DFT results

- AgAlSe2 (R-3m), (11-20) surface, 3.7 Å film: DFT-LDA calculated smallest direct gap 2.503 eV [measured: bulk AgAlSe2 (I-42d): band gap = 2.55 eV]
- CaMoSiO5 (C2/c), neutral calcium vacancy (V(Ca)), 32-atom cell: HSE03 (remark: doubtful) net spin moment of the cell 6 μB
- Cs4F3Br (Pmmm): HSEsol mean electron effective mass 0.42 electron masses
- CsRbPdSe2 (Imm2), (010) surface, 11.4 Å film: PET-OMAD-S (machine-learned potential) surface energy 0.4 J/m²